First-principles data

formula & symmetry & system & method & remark & calculated bandgap [eV] & measured \\
\hline
chalcopyrite copper indium sulfide & - & ε$_{biax}$ = +3% in the (001) plane, all other strains zero & LDA+SOC & - & 0.0 & unstrained CuInS2 (chalcopyrite, I-42d): band gap 1.53 eV \\
Zr$_2$HfSiO$_8$ & I-42m, tetragonal & - & AM05 & - & 4.0 & - \\
ZnLiNaS$_2$ & P3m1, trigonal & - & TPSS & - & 2.1 & ZnLiNaS2 (alloy, P-3m1): band gap 3.41 eV (UV-Vis transmission) \\
Al$_4$As$_3$Sb & P3m1, trigonal & - & DFT-HSE06 & - & 1.3 & - \\
MgZnTe2 & Pmn21 & - & DFT-HSE06 & - & 2.7 & - \\
BaLiN & P4$_2$/mmc, tetragonal & - & DFT-HSE06 & doubtful & 0.3 & - \\
In$_5$As$_3$S$_3$ & Pmm2, orthorhombic & - & HSE12 & - & 1.2 & - \\
zinc-blende ZnO & - & under uniaxial strain of -1.2% in the [001] direction & DFT-HSE06 & - & 2.4 & unstrained ZnO (zinc blende, F-43m): band gap 3.27 eV \\